Simulation summary

| Crystal | Space group | Case | Method | Remark | Result | lab value |
|---|---|---|---|---|---|---|
| half-Heusler MgNiBi | F-43m | - | DFT (PBEsol) | - | DOS near EF (about ±0.2 eV) 0.479 states/eV per atom; Fermi-surface average of vF 6.818 10⁵ m/s | - |
| hexagonal diamond elemental tin | - | starting from the P63/mmc structure | DFT (r2SCAN) | - | volume 35.4 Å^3/atom | Sn (I41/amd): volume = 27.06 Å³/atom (298 K, diffraction) |
| LuNiFeO4 | R3m | - | PET-OMat-S (machine-learned potential) | without LO-TO splitting | highest phonon wavenumber at q = 0 (without LO–TO splitting) 645 cm-1 | - |
| Fe-Mo compound FeMo2 | P-3m1 | ordering with P-3m1 symmetry, 42% of pairs unlike | MS2 | - | magnetic moment 0.74 μB per atom | - |